DFT results

According to DFT-LDA, RbLiRhF6 (space group P312) has a maximum site-projected spin moment of 0.677 Bohr magnetons.
According to HSE06 hybrid DFT, a 2D slab of CoCrS2Br2 (uniaxial strain of -1% parallel to the shortest primitive vector) has a maximum site-projected spin moment of 2.790 Bohr magnetons.
At the HSE06 hybrid DFT level, LiCoF4 (space group Cmmm) (remark: not the ground state) shows a maximum site-projected spin moment of 3.303 Bohr magnetons. As measured, LiCoF4 (P21/c) has an ordered moment of 3.62 μB (for Co, at 2 K, by neutron diffraction, on a powder).
At the DFT-LDA level, Fe7Pb7F34 (space group C2/m) (remark: not the ground state) shows a maximum site-projected spin moment of 4.097 Bohr magnetons.
At the PBEsol+SOC level, Sc3CoPt2 (space group P4/mmm) (at a pressure of 8 GPa) (remark: doubtful) shows a maximum site-projected spin moment of 0.420 Bohr magnetons.
At the r2SCAN meta-GGA level, Ca2OsBiO6 (space group R-3) (under biaxial strain of -3% in the (0001) plane, other dimensions fixed) shows a maximum site-projected spin moment of 2.118 Bohr magnetons, a median energy of optical excitations of 5.057 eV, a strain energy of 32.85 meV/atom and an average in-plane normal stress (+ tensile, − compressive) of -13.16 GPa.
At the PBE+U level, KNi4O5F (space group Cmmm) shows a maximum site-projected spin moment of 1.710 Bohr magnetons.
At the HSEsol level, ReTe2 (rhenium ditelluride) (space group P-6m2) (with the lattice vectors of WTe2) (remark: doubtful) shows a maximum site-projected spin moment of 1.126 Bohr magnetons.
According to optPBE-vdW, Sr2MnN2O8 (space group C2/m) has a maximum site-projected spin moment of 4.400 Bohr magnetons.
At the TPSSh level, MgMnSe2 (space group P-4m2) (at 1.5 GPa) shows a maximum site-projected spin moment of 4.415 Bohr magnetons.
According to HSE06 hybrid DFT, Gd2Sn2O7 (space group Fd-3m) (+1.8% shear strain between [110] and [001]) has a maximum site-projected spin moment of 6.844 Bohr magnetons. In the lab, unstrained Gd2Sn2O7 (pyrochlore, Fd-3m) shows an ordered moment of 6 μB (for Gd, 0.1 K, powder neutron diffraction).
At the HSE06 hybrid DFT level, LuCoGaO4 (space group Cm) shows a maximum site-projected spin moment of 2.619 Bohr magnetons.